{"formula": "trigonal ZrTaNb2N4", "sg": "P3m1, No. 156", "xc": "r2SCAN", "volume [Å³ per atom]": 11.0}
{"formula": "Nd2ZnTiO6", "sg": "P4/mmm", "case": "at 15 GPa", "xc": "rigid-ion Morse (force field)", "volume [Å³ per atom]": 11.4}
{"formula": "L12 Cu3Pt", "xc": "SevenNet-0 (machine-learned potential)", "volume [Å³ per atom]": 12.9}
{"formula": "tetragonal NiCuAl", "sg": "I4mm, No. 107", "case": "+1% biaxial strain parallel to (100)", "xc": "PBE", "volume [Å³ per atom]": 12.2}
{"formula": "cubic MnCo", "sg": "Pm-3m, No. 221", "case": "+1.5% biaxial strain parallel to (111)", "xc": "MEAM (force field)", "volume [Å³ per atom]": 11.6}
{"formula": "bcc nickel", "xc": "PBEsol", "volume [Å³ per atom]": 10.5, "expt.": "Ni (Fm-3m): volume = 10.94 Å³/atom (diffraction)"}
{"formula": "wurtzite InN", "sg": "P63mc", "case": "+3% biaxial strain in the (10-10) plane", "xc": "GFN1-xTB (tight binding)", "volume [Å³ per atom]": 18.0, "expt.": "unstrained InN (P63mc): volume = 15.39 Å³/atom (diffraction)"}
{"formula": "rhombohedral ordered In0.5Ga0.5AlO3", "sg": "R3, No. 146", "xc": "LDA", "volume [Å³ per atom]": 9.6}
{"formula": "orthorhombic MoIrSiGe", "sg": "Pmm2, No. 25", "case": "at 9 GPa", "xc": "r2SCAN", "volume [Å³ per atom]": 13.5}
{"formula": "tetragonal Mn3GaN (manganese gallium nitride)", "sg": "P4/mmm, No. 123", "case": "-1.5% biaxial strain parallel to (001)", "xc": "PBEsol", "remark": "not the ground state", "volume [Å³ per atom]": 10.2, "expt.": "unstrained Mn3GaN (Pm-3m): volume = 11.85 Å³/atom (diffraction)"}
{"formula": "CsRbF2", "sg": "P4/mmm", "xc": "LDA", "volume [Å³ per atom]": 22.7}
{"formula": "trigonal ordered AlSe0.25S0.75", "sg": "P3m1, No. 156", "xc": "PET-OMAD-S+D3(BJ) (machine-learned potential)", "volume [Å³ per atom]": 21.2}
{"formula": "rhombohedral Fe5Ni3Pt2", "sg": "R-3m, No. 166", "xc": "MACE-MPA-0 (machine-learned potential)", "volume [Å³ per atom]": 13.0}
{"formula": "trigonal TaSnPtS6", "sg": "P3m1, No. 156", "xc": "LDA", "volume [Å³ per atom]": 19.1}
{"formula": "orthorhombic ordered Hf0.5Zr0.5O2", "sg": "Pmmn, No. 59", "case": "at 8 GPa", "xc": "PBEsol", "volume [Å³ per atom]": 10.5}
{"formula": "V3TaNb2C6", "sg": "P-6", "xc": "PBEsol", "volume [Å³ per atom]": 11.0}
{"formula": "SnSi3C2Ge2", "sg": "P3m1", "xc": "GFN1-xTB (tight binding)", "volume [Å³ per atom]": 15.9}
{"formula": "HfZr2SnO8", "sg": "I-4", "xc": "PBEsol", "volume [Å³ per atom]": 11.1}
{"formula": "tetragonal LaPtAl3", "sg": "I4mm, No. 107", "xc": "PBEsol", "volume [Å³ per atom]": 20.1}
{"formula": "rhombohedral CuFeC2O6", "sg": "R-3, No. 148", "xc": "r²SCAN+rVV10", "volume [Å³ per atom]": 9.3}
{"formula": "cubic strontium zirconate", "sg": "Pm-3m, No. 221", "xc": "TPSS", "volume [Å³ per atom]": 14.4, "expt.": "SrZrO3 (Pnma): volume = 13.79 Å³/atom (diffraction)"}
{"formula": "monoclinic CoPt3Ge4", "sg": "Pm, No. 6", "case": "+0.8% biaxial strain parallel to (010)", "xc": "PBE", "volume [Å³ per atom]": 16.0}
{"formula": "monoclinic TiSi2O6", "sg": "C2, No. 5", "case": "+1.6% biaxial strain parallel to (001)", "xc": "rigid-ion Morse (force field)", "volume [Å³ per atom]": 14.8}
{"formula": "monoclinic Ir2PtNiSi4", "sg": "Pm, No. 6", "case": "-1.6% biaxial strain parallel to (100)", "xc": "PET-OMAD-S (machine-learned potential)", "volume [Å³ per atom]": 13.6}
{"formula": "NaBiS2", "sg": "R-3m", "case": "+2% uniaxial strain along [11-20]", "xc": "r2SCAN", "volume [Å³ per atom]": 24.1}
{"formula": "FePdNi2", "sg": "P4/mmm", "xc": "EAM (force field)", "volume [Å³ per atom]": 12.3}
{"formula": "AlAs (aluminum arsenide)", "case": "[111] axis strained uniaxially by -2%", "xc": "PBE", "volume [Å³ per atom]": 23.3, "expt.": "unstrained AlAs (F-43m): volume = 22.67 Å³/atom (diffraction)"}
{"formula": "tetragonal ordered Mo0.5W0.5O3", "sg": "P4mm, No. 99", "case": "[100] axis strained uniaxially by +3%", "xc": "PBE", "volume [Å³ per atom]": 14.4}
{"formula": "RuAl2", "sg": "P-3m1", "xc": "r2SCAN", "volume [Å³ per atom]": 14.8}
{"formula": "hexagonal Be (beryllium)", "sg": "P6_3/mmc, No. 194", "case": "at 16 GPa", "xc": "PBEsol", "volume [Å³ per atom]": 7.1, "expt.": "Be (P63/mmc) at ambient pressure: volume = 8.11 Å³/atom (diffraction)"}
{"formula": "trigonal ordered Hf0.5Ti0.5S0.5Se1.5", "sg": "P3m1, No. 156", "xc": "rev-vdW-DF2", "volume [Å³ per atom]": 22.5}
{"formula": "tetrataenite (NiFe)", "xc": "PBEsol", "volume [Å³ per atom]": 10.8, "expt.": "volume = 11.49 Å³/atom (diffraction)"}